Formula  Symmetry  Case  Theory  Remark  Result  experimental value
rhombohedral LaAlO<sub>3</sub>  -  -  GW (G0W0@PBE)  -  calculated energy gap 5.66 eV  band gap 5.6 eV (single crystal, optical measurement)
ordered Mg<sub>2</sub>Si<sub>0.5</sub>Ge<sub>0.5</sub>(101) surface  P4/mmm, tetragonal  3.6 Å slab  LDA  -  VBM depth below vacuum 3.68 eV  -
Al<sub>3</sub>PAs<sub>2</sub>  Cc, monoclinic  neutral P vacancy defect, 36-site supercell  HSEsol  -  calculated largest energy gap near the Fermi level 0.761 eV; calculated energy of the lowest unoccupied state relative to the highest occupied state 0.000 eV  -
WAlN<sub>2</sub>(11-20) surface  P3m1, trigonal  9.0 Å slab  optB86b-vdW  -  electron work function 3.89 eV  -
ordered Sn<sub>0.5</sub>Si<sub>0.5</sub>O<sub>2</sub>(100) surface  Pmn2<sub>1</sub>, orthorhombic  6.0 Å slab  PBE  -  VBM depth below vacuum 7.50 eV  -
TaNbC(11-20) surface  P3m1, trigonal  4.7 Å slab  PBE  -  electron work function 3.53 eV  -
TeSe<sub>3</sub>  Im-3m, cubic  -  PBEsol  -  average DOS within approximately ±0.4 eV of the Fermi level 0.507 states/eV per atom  -
InS  P6<sub>3</sub>/mmc, hexagonal  2D form, 1-layer  r2SCAN+D3(BJ)  -  orientationally averaged effective hole mass (harmonic average) 4.129 m₀  -
ZrPtSi<sub>2</sub>(100) surface  Pmn2<sub>1</sub>, orthorhombic  8.1 Å slab  r²SCAN  -  electron work function 4.15 eV  -
CaI<sub>2</sub>(001) surface  Pnnm, orthorhombic  11.4 Å slab  SevenNet-0 (machine-learned potential)  -  E<sub>surf</sub> 0.23 J/m²  -
ordered W<sub>0.25</sub>Mo<sub>0.75</sub>Te<sub>2</sub>  P-6m2, hexagonal  neutral Te vacancy defect (site 1 of 4), 36-site supercell  r²SCAN  -  calculated largest energy gap near the Fermi level 0.630 eV; calculated energy of the lowest unoccupied state relative to the highest occupied state 0.630 eV  -
SnSb<sub>2</sub>Te<sub>4</sub>  -  Bi substitutional on Sb in a sheet, substitution level 1/8  HSE06@PBE  -  VBM depth below vacuum 5.03 eV  -
RbBiO<sub>2</sub>(001) surface  C2/c, monoclinic  7.6 Å slab  PBEsol  doubtful: it includes the strain energy of another functional's geometry  E<sub>surf</sub> 0.38 J/m²  -
ordered CdSe<sub>0.125</sub>S<sub>0.375</sub>Te<sub>0.5</sub>  P3m1, trigonal  -  Stillinger-Weber (force field)  -  average volume per atom 29.5 Å³/atom  -
ordered In<sub>0.25</sub>Ga<sub>0.75</sub>N  Pm, monoclinic  -  PBEsol  -  lattice constant a 5.321 Å; unit-cell edge length b 3.260 Å; c lattice constant 5.685 Å; β (conventional cell) 90.12 degrees  -
4Ha-NbSe<sub>2</sub>  -  2D form, 1-layer  r²SCAN  -  electron work function 5.66 eV  NbSe2 (P63/mmc): work function 5.9 eV
ordered Mg<sub>0.5</sub>Zn<sub>0.5</sub>WO<sub>4</sub>  P2, monoclinic  neutral W vacancy defect (site 2 of 2), 24-site supercell  PBEsol  -  average nearest-neighbor outward relaxation at the defect site 0.185 Å; largest displacement magnitude among host-lattice atoms 0.289 Å  -
cubic SrF<sub>2</sub>(110) surface  Fm-3m, cubic  10.2 Å slab  SevenNet-0 (machine-learned potential)  -  E<sub>surf</sub> 0.63 J/m²  SrF2 (fluorite, Fm-3m): surface energy 0.42 J/m² (controlled cleavage)
C  Fmmm, orthorhombic  2D form, 4-layer slab  rVV10  -  electron work function 4.39 eV  C (graphene, P63/mmc): work function 4.39 eV (monolayer, threshold X-PEEM)
Al<sub>3</sub>BAs<sub>4</sub>(11-20) surface  R3m, rhombohedral  7.7 Å slab  HSE06  -  electron affinity (EA) 4.04 eV  -
rhombohedral BN  -  2D form, 2-layer slab  rev-vdW-DF2  doubtful  VBM depth below vacuum 5.91 eV  -
TiSSe  -  Br substituting for Se in a sheet, 25% Br  r²SCAN  -  average DOS within approximately ±0.4 eV of the Fermi level 0.400 states/eV per atom  -
Mn<sub>2</sub>Fe<sub>3</sub>  Immm, orthorhombic  -  PET-OMat-S (machine-learned potential)  -  minimum optical phonon frequency ω<sub>min</sub> at the Γ point (imaginary modes negative) 110.3 1/cm  -
SnGe<sub>9</sub>Si<sub>2</sub>  P3m1, trigonal  neutral antisite Sn on the Si sublattice (site 1 of 2), 36-site supercell  PBE0  -  calculated largest energy gap near the Fermi level 0.405 eV; calculated energy of the lowest unoccupied state relative to the highest occupied state 0.405 eV  -
Cs<sub>2</sub>TlGaCl<sub>3</sub>F<sub>3</sub>  R3m, rhombohedral  -  HSE06  doubtful: it includes the strain energy of another functional's geometry  E<sub>mix</sub> (ref. Cs<sub>2</sub>Tl<sub>2</sub>Cl<sub>3</sub>F<sub>3</sub> and Cs<sub>2</sub>Ga<sub>2</sub>Cl<sub>3</sub>F<sub>3</sub>, both R3m) 172.1 meV atom⁻¹  -
GeSi2N4  Cc  neutral N vacancy (site 4 of 4), 28-atom cell, from the pure elements  SCAN  doubtful: it includes the strain energy of another functional's geometry  E<sub>form</sub> 5.64 eV  -
H5As3O10  P-1  -  LDA  -  formation energy from the elements -1.30 eV/atom  (As2O5)3(H2O)5 (phase not stated): formation enthalpy -1007.5 kcal/mol (298 K)
Cu2InAl3  Fmm2  -  PBEsol  -  average DOS within approximately ±0.2 eV of the Fermi level 0.349 states/eV per atom  -
face-centered cubic Cu(111) surface  -  6.3 Å slab  PBEsol+D3  doubtful  average DOS within approximately ±0.2 eV of the Fermi level 0.295 states/eV per atom  -
HfTa<sub>2</sub>Nb<sub>3</sub>N<sub>6</sub>  Cm, monoclinic  -  r²SCAN  doubtful: it includes the strain energy of another functional's geometry  formation energy from the elements -1.25 eV/atom  -
Ta2O5  Cmmm  (010) surface, 13.1 Å film  r²SCAN  -  average nearest-neighbour interatomic distance 1.931 Å; height difference between the highest and lowest nuclei in the film 11.04 Å; minimum distance between any two atoms 1.882 Å  -
TaB<sub>2</sub>  -  (11-20)-oriented film, roughly 9 Å in thickness, outermost Ta sites occupied by Mo  PW91  -  electron work function 5.30 eV  -